Computed values

* In4(P2S6)3 (P21/c): vdW-DF-cx length of lattice vector a 6.799 Å, unit-cell edge length b 10.519 Å, lattice parameter c 18.193 Å, unit cell parameter beta 107.36 °
* γ-CuBr (F-43m): MS2 length of lattice vector a 5.642 Å; vs measured: a = 5.69 Å (zinc blende, 300 K, X-ray diffraction)
* siderite (FeCO3) (R-3c): AM05 length of lattice vector a 4.679 Å, lattice parameter c 14.992 Å; vs measured: a = 4.72, c = 15.46 Å (siderite)
* Cl2 Nb1 S2 (C2/m): BLYP (remark: it relaxed far from the starting structure) length of lattice vector a 6.510 Å, unit-cell edge length b 11.433 Å, lattice parameter c 12.095 Å, unit cell parameter beta 103.98 °; vs measured: a = 6.278, b = 11.091, c = 6.693 Å (crystal structure determination, on the paper's own axes)